{"formula": "GaAl₂BAs₄", "sg": "Pmm2", "xc": "MACE-MPA-0 (machine-learned potential)", "B_0 [GPa]": 76}
{"formula": "HfTiC2", "sg": "P4/mmm", "xc": "DFT-r2SCAN", "B_0 [GPa]": 252}
{"formula": "CrMn₃O₈", "sg": "C2/m", "xc": "PET-OMat-S (machine-learned potential)", "average volume per atom [Å³/atom]": 9.8}
{"formula": "Si₅C₃Ge₂", "sg": "R3m", "case": "+1% biaxial strain in the (0001) plane", "xc": "DFT-PBE", "lattice strain perpendicular to the (0001) planes [%]": -0.460}
{"formula": "RuFe3C4", "sg": "R3", "case": "-2.25% biaxial strain in the (11-20) plane", "xc": "DFT (LDA)", "energy relative to the unstrained structure [meV atom⁻¹]": 13.78, "mean in-plane stress (negative in compression) [GPa]": -11.98}
{"formula": "Ta₂O₅", "sg": "Pmm2", "case": "-2.4% uniaxial strain along [010]", "xc": "DFT-PBEsol", "average volume per atom [Å³/atom]": 12.2, "experiment": "unstrained Ta2O5 (Pmmm): volume = 12.73 Å³/atom (diffraction)"}
{"formula": "LaSc2S4Br", "sg": "P4/mmm", "case": "+1.5% shear strain between [001] and [100]", "xc": "DFT-HSE06", "calculated band gap [eV]": 1.52}
{"formula": "MoH", "sg": "P4₂/mmc", "xc": "rev-vdW-DF2", "E_form [eV/atom]": 0.19}